Computed values

At the GFN1-xTB (tight binding) level, Al<sub>4</sub>InP<sub>5</sub> in R3m, No. 160 (uniaxially strained by -3% along [0001]) shows a cell volume per atom of 22 Å³ per atom. At the PET-OMat-S (machine-learned potential) level, Al<sub>2</sub>PAs in R3m, No. 160 shows a cell volume per atom of 22 Å³ per atom. At the GGA-PBE level, L21 AlRu<sub>2</sub>Nb shows a cell volume per atom of 15 Å³ per atom. Measurements on it find a volume of 14.43 Å³/atom (diffraction). At the GGA-PBEsol level, Zn<sub>2</sub>Mg<sub>3</sub>O<sub>5</sub> in C2/m, No. 12 (uniaxially strained by +3% along [001]) shows a cell volume per atom of 10 Å³ per atom. According to r²SCAN, GaIn<sub>2</sub>N<sub>3</sub> in P3m1, No. 156 has a cell volume per atom of 14 Å³ per atom. According to GGA-PBE, ZnNi<sub>2</sub>Ti in Pmmm, No. 47 has a cell volume per atom of 13 Å³ per atom. According to GGA-PBEsol, VTaO<sub>5</sub> in Cmmm, No. 65 has a cell volume per atom of 17 Å³ per atom. Measurements on VTaO5 (Pnma) find a volume of 16.19 Å³/atom (diffraction). At the GFN1-xTB (tight binding) level, Ni<sub>2</sub>CoSi<sub>6</sub> in Immm, No. 71 (under biaxial strain of +1.5% in the (001) plane) shows a cell volume per atom of 15 Å³ per atom. At the GGA-PBE level, CoNiO<sub>2</sub> in R-3m, No. 166 shows a cell volume per atom of 10 Å³ per atom. According to optB88-vdW, HfTiCl8 in P2 has a cell volume per atom of 26 Å³ per atom. According to PET-MAD-S 1.6+D3(BJ) (machine-learned potential), Bi3Te2S in P-3m1 has a cell volume per atom of 32 Å³ per atom. At the PET-OMat-S (machine-learned potential) level, SbNi<sub>2</sub>AlO<sub>6</sub> in R3, No. 146 (under biaxial strain of -1% in the (0001) plane) shows a cell volume per atom of 10 Å³ per atom. According to LDA, GaAgSSe in Amm2, No. 38 has a cell volume per atom of 20 Å³ per atom. At the r²SCAN level, As in Pm-3m, No. 221 shows a cell volume per atom of 20 Å³ per atom. When As (R-3m) is measured, the volume is 21.33 Å³/atom (78 K, diffraction). At the GGA-PBEsol level, rock-salt PbS shows a cell volume per atom of 26 Å³ per atom. In the lab, PbS (Fm-3m) shows a volume of 25.98 Å³/atom (200 K, diffraction). According to PET-OMat-S (machine-learned potential), SnSi3Ge4 in P3m1 (+0.5% biaxial strain in the (11-20) plane) has a cell volume per atom of 24 Å³ per atom. At the MACE-MPA-0+D3(BJ) (machine-learned potential) level, Sn4Se5S3 in Cm (+3% uniaxial strain along [001]) shows a cell volume per atom of 25 Å³ per atom. According to PET-MAD-S 1.6 (machine-learned potential), K2ScBO4 in F-43m has a cell volume per atom of 15 Å³ per atom. According to GGA-PBEsol, Ga<sub>2</sub>InP<sub>2</sub>As in I-4m2, No. 119 has a cell volume per atom of 23 Å³ per atom. According to GGA-PBE, wurtzite BP in P63mc (-3% uniaxial strain along [11-20]) has a cell volume per atom of 11 Å³ per atom. Experimentally, unstrained BP (F-43m) has a volume of 11.77 Å³/atom (diffraction). At the MACE-MPA-0 (machine-learned potential) level, SnGe3Si2N8 in Pm (-0.75% uniaxial strain along [100]) shows a cell volume per atom of 13 Å³ per atom. According to GGA-PBEsol, Pd<sub>2</sub>RuCo<sub>2</sub>Si<sub>5</sub> in P4mm, No. 99 has a cell volume per atom of 12 Å³ per atom. According to GGA-PBE, Al<sub>7</sub>Co<sub>4</sub>Ir in Pmmm, No. 47 (under biaxial strain of -0.5% in the (001) plane) has a cell volume per atom of 15 Å³ per atom. At the GGA-PBEsol level, GeNiSi in F-43m (+1% biaxial strain in the (001) plane) shows a cell volume per atom of 14 Å³ per atom.